Simulation summary

Task: estimate the HSE06 result for Y3NiZn2Al3 [P-62m, No. 189] (remark: doubtful: it includes the strain energy of another functional's geometry).
Answer: formation energy from the elements -0.60 eV/atom

Q: What does HSE06 give for 8H-SiC ([11-20], [1-100] shear strain component = +3.6%)?
A: The computed direct gap Eg,dir is 3.761 eV, the 50th-percentile optical transition energy is 8.875 eV, the strain energy is 8.520 meV per atom and the σ_shear is 7.382 GPa.
Experimentally, unstrained SiC (3C, F-43m) has a smallest direct gap of 6.0 eV (298 K).

Q: What does r2SCAN give for NbZr2Ru4Ge2Si2 [Immm, No. 71]?
A: The formation energy from the elements is -0.68 eV/atom.

Q: What does MACE-MPA-0 (machine-learned potential) give for Nb3SnO6 [P6322]?
A: The V/N is 14.6 Å^3/atom.

Task: estimate the PBEsol+U result for TiO2 [P6_3/mmc, No. 194] (at 6 gigapascals).
Answer: V/N 23.4 Å^3/atom
In experiments on TiO2 (P42/mnm) at ambient pressure, the volume is 10.39 Å³/atom (diffraction).

Q: What does r2SCAN give for SnGeSe2 [C2/m, No. 12]?
A: The V/N is 24.6 Å^3/atom.

Task: estimate the r2SCAN result for BaIn4GeSi2 [P4/mmm, No. 123].
Answer: V/N 26.1 Å^3/atom

Task: estimate the vdW-DF-cx result for Cu2HgGeSe3Te [Cm, No. 8] (+2.4% axial strain in the [010] direction).
Answer: average DOS within approximately ±0.2 eV of the Fermi level 0.070 states/eV per atom